DFT (LDA) predicts that Cs2Zn3N2Te in P6/mmm has an average electron effective mass of 0.22 m₀.

DFT-PBEsol predicts that Y4As2S3 in P-6m2 has an E_form of -1.67 eV per atom.

PBE+D3(BJ) predicts that YVSe4 in P3m1 (on the lattice of BiVSe4) has a density of states within about 0.2 eV of the Fermi energy of 1.069 states/eV per atom.

r2SCAN+D3(BJ) predicts that Ba2PbSb2 in Cmc21 (remark: doubtful: it includes the strain energy of another functional's geometry) has an E_form of -0.96 eV per atom.

DFT-r2SCAN predicts that Nb3WC2 in Cm (-1% uniaxial strain along [001]) has a density of states within about 0.2 eV of the Fermi energy of 0.401 states/eV per atom, an elastic strain energy of 1.680 meV/atom and an applied uniaxial stress (σ > 0 for tension) of -3.882 GPa.

DFT (LDA) predicts that BiTaSe4 in P-6m2 (remark: doubtful: it includes the strain energy of another functional's geometry) has an E_form of -0.32 eV per atom.

PET-OMat-S (machine-learned potential) predicts that Fe6CoPdNi2 in P4mm (+3% uniaxial strain along [100]) has a cell volume per atom of 12.0 Å3/atom.

PET-OMAD-S (machine-learned potential) predicts that B2 ScRu in Pm-3m (+3% biaxial strain in the (111) plane) has a cell volume per atom of 16.3 Å3/atom. Experiment gives unstrained ScRu (Pm-3m) a volume of 16.43 Å³/atom (diffraction).